{"formula": "In2PSb", "sg": "P3m1", "case": "neutral Sb-on-P antisite, 36-atom cell, from the pure elements", "xc": "DFT-r2SCAN", "formation enthalpy [eV]": 0.10}
{"formula": "honeycomb sodium iridate", "xc": "DFT-PBEsol", "a [Å]": 5.476, "b-axis length [Å]": 9.457, "lattice parameter c [Å]": 5.565, "lattice angle β of the conventional cell [°]": 109.5, "observed": "a = 5.427, b = 9.395, c = 5.614 Å (monoclinic honeycomb, single crystal, x-ray diffraction, on the paper's own axes)"}
{"formula": "Pb₃S₂Se", "sg": "P3̄m1, no. 164", "case": "(101̄0) facet, t_film = 14.6 Å", "xc": "RPBE", "VBM depth below vacuum [eV]": 4.59}
{"formula": "Ba3SrMg2P3Cl3", "sg": "Cm", "xc": "DFT-PBE", "theoretical electronic band gap [eV]": 0.18}